CuInF4 (C2/m) (-2.4% biaxial strain in the (001) plane, other dimensions held) was studied in PBE+D3(BJ) (remark: doubtful; without LO-TO splitting), where its highest optical phonon frequency at Γ equals 429 cm^-1.
rock salt YN (Fm-3m) was studied in DFT-PBE (remark: without LO-TO splitting), where its highest optical phonon frequency at Γ equals 168 cm^-1.
L10 TiGa (+2.4% uniaxial strain along [001], other dimensions held) was studied in DFT-PBEsol (remark: without LO-TO splitting), where its highest optical phonon frequency at Γ equals 255 cm^-1.
Li2InN (Cmcm) was studied in PET-MAD-S 1.6 (machine-learned potential) (remark: doubtful: it relaxed to a cell whose proportions differ from the given one's by over 8%; without LO-TO splitting), where its highest optical phonon frequency at Γ equals 522 cm^-1.
Within DFT-PBE, Cu2O (Pn-3m) (+4.5% biaxial strain in the (001) plane, other dimensions held) (remark: without LO-TO splitting) is found to have a highest optical phonon frequency at Γ of 524 cm^-1. Measurements on unstrained Cu2O (Pn-3m) find a highest zone-centre phonon of 79 meV (Γ4- (Γ15-) mode).
Within PBE+D3(BJ), ordered GaTe0.5Se0.5 (P-6m2) (+1.6% uniaxial strain along [1-100]) (remark: without LO-TO splitting) is found to have a highest optical phonon frequency at Γ of 291 cm^-1.
CoRuAl2 (P4/mmm) was studied in DFT-PBEsol (remark: without LO-TO splitting), where its highest optical phonon frequency at Γ equals 387 cm^-1.
ordered Sn0.25Si0.75O2 (P-4m2) was studied in SevenNet-0 (machine-learned potential) (remark: without LO-TO splitting), where its highest optical phonon frequency at Γ equals 1171 cm^-1.
Within MACE-MPA-0 (machine-learned potential), ordered GeS1.5Se0.5 (Imm2) (remark: without LO-TO splitting) is found to have a highest optical phonon frequency at Γ of 327 cm^-1.
Within PET-OMat-S (machine-learned potential), ordered Si0.5Ge0.5 (Pmm2) (+2.4% biaxial strain in the (001) plane, other dimensions held) (remark: without LO-TO splitting) is found to have a highest optical phonon frequency at Γ of 433 cm^-1. In experiments on Si0.5Ge0.5 (diamond-type random alloy, Fd-3m), the highest zone-centre phonon is 490 cm⁻¹ (film, 300 K, Raman scattering).
Within PBE+D3, NaF (Fm-3m) (on the lattice of AgF) (remark: without LO-TO splitting) is found to have a highest optical phonon frequency at Γ of 111 cm^-1. In the lab, unstrained NaF (cubic, Fm-3m) shows a zone-centre TO phonon of 244 cm⁻¹.
Within PET-OMat-S (machine-learned potential), Co2OS (P-6m2) (at 5 GPa) (remark: without LO-TO splitting) is found to have a highest optical phonon frequency at Γ of 350 cm^-1.
Within GFN1-xTB (tight binding), rock-salt GaAs (Fm-3m) (remark: without LO-TO splitting) is found to have a highest optical phonon frequency at Γ of 105 cm^-1. When GaAs (F-43m) is measured, the highest zone-centre phonon is 269 cm⁻¹ (far-infrared ellipsometry).
Within PET-MAD-S 1.6 (machine-learned potential), delta-WN (P-6m2) (at 8 GPa) (remark: without LO-TO splitting) is found to have a highest optical phonon frequency at Γ of 464 cm^-1.
TiSiC2 (P-4m2) was studied in MACE-MPA-0 (machine-learned potential) (remark: without LO-TO splitting), where its highest optical phonon frequency at Γ equals 520 cm^-1.
Within DFT-PBE, Ga2BAs3 (Imm2) (-1% biaxial strain in the (010) plane) (remark: without LO-TO splitting) is found to have a highest optical phonon frequency at Γ of 591 cm^-1.
Within MACE-MPA-0+D3(BJ) (machine-learned potential), Hg3Zn3S5Se (P3m1) (remark: without LO-TO splitting) is found to have a highest optical phonon frequency at Γ of 322 cm^-1.
rhombohedral Sb was studied in PET-MAD-S 1.6 (machine-learned potential) (remark: without LO-TO splitting), where its highest optical phonon frequency at Γ equals 160 cm^-1. In experiments on Sb (R-3m), the highest zone-centre phonon is 150 cm⁻¹ (at room temperature, by Raman spectroscopy, on crystalline antimony of 99.999% purity).
Within DFT-PBE, YGaN2 (I41/amd) (on the lattice of YInN2) (remark: without LO-TO splitting) is found to have a highest optical phonon frequency at Γ of 406 cm^-1.
A two-dimensional structure of ZrS2 (+2% biaxial strain in its plane) was studied in DFT-r2SCAN (remark: without LO-TO splitting), where its highest optical phonon frequency at Γ equals 331 cm^-1.
Fe2CoNi2 (R-3m) was studied in MACE-MPA-0 (machine-learned potential) (remark: without LO-TO splitting), where its highest optical phonon frequency at Γ equals 250 cm^-1.
Within GFN1-xTB (tight binding), TaW2MoSe8 (P-6m2) (remark: without LO-TO splitting) is found to have a highest optical phonon frequency at Γ of 302 cm^-1.
Within DFT-r2SCAN, rock salt ZnTe (Fm-3m) (remark: without LO-TO splitting) is found to have a highest optical phonon frequency at Γ of 55 cm^-1. As measured, ZnTe (F-43m) has a highest zone-centre phonon of 176.8 cm⁻¹ (inelastic neutron scattering at room temperature).
Within MACE-MPA-0 (machine-learned potential), PbZnH4 (P4/mmm) (remark: doubtful: it relaxed to a cell whose proportions differ from the given one's by over 8%; without LO-TO splitting) is found to have a highest optical phonon frequency at Γ of 816 cm^-1.